Simulation summary

BiWN3 [R3c] by PET-OMat-S (machine-learned potential) (remark: doubtful: the cell is unstable against strain in DFT) → elastic constant C11 284.0 GPa, elastic constant C12 125.6 GPa, elastic constant C13 50.56 GPa, elastic constant C33 185.1 GPa, elastic constant C44 -66.35 GPa
InBiSe2 (indium bismuth selenide) [R3m, #160], +1% uniaxial strain parallel to [1-100] by r2SCAN+rVV10 → computed band gap 0.52 eV
Zr-Hg-Ga compound Zr2HgGa [P4/mmm, #123] by PBEsol → formation energy -0.47 eV/atom
Bi3La6PSe2 [C2/m, #12] by HSE12 → density of states within about 0.4 eV of the Fermi level 0.285 states/eV per atom
Hf-Al compound Hf2Al [I4/mmm, #139] by PET-OMat-S (machine-learned potential) → volume 20.3 Å³/atom
LiMgSeH [R-3m] by r2SCAN+rVV10 (remark: doubtful: it includes the strain energy of another functional's geometry) → formation energy -0.87 eV/atom
Cs2ScAgH6 [Fm-3m] by PET-MAD-S 1.6 (machine-learned potential) → lowest optical phonon at the zone centre (negative if imaginary) -37.22 cm⁻¹
MgPb5Se2Te4 [P3m1] by PBEsol → elastic constant C11 46.07 GPa, elastic constant C12 47.71 GPa, elastic constant C13 9.00 GPa, elastic constant C33 104.4 GPa, elastic constant C44 9.19 GPa
Sm-Zn compound SmZn5 [P6/mmm, #191] by PBEsol → volume 17.0 Å³/atom; vs lab value: volume = 17.68 Å³/atom (diffraction)
YInCl6 (yttrium indium chloride) [C2/c, #15] by rev-vdW-DF2 → mean electron effective mass 0.88 m_e
Fe-Au-Ag compound FeAu2Ag6 [C2/m, #12] by PBEsol → net magnetic moment 0.34 μB/atom
Ag2NiAu [P4/mmm], at 6 GPa by PBEsol → mean Fermi velocity 4.881 10⁵ m/s
SnZr2SrBa2O9 [P-3m1, #164] by SevenNet-0 (machine-learned potential) → shear modulus (Hill average) 83.98 GPa, Young's modulus (Hill average) 212.0 GPa, elastic constant C11 258.4 GPa, elastic constant C12 91.10 GPa, elastic constant C13 96.40 GPa, elastic constant C33 254.4 GPa
W-Ni-Cu compound WNiCu [Cmmm, #65] by r2SCAN → density of states within about 0.2 eV of the Fermi level 0.847 states/eV per atom
La-Ag-In compound LaAgIn5 [P4/mmm, #123], (001) plane strained biaxially by -0.75% by HSE06 → volume 25.8 Å³/atom
AlGa2N2P [P3m1, #156] by M06-SX → computed band gap 0.00 eV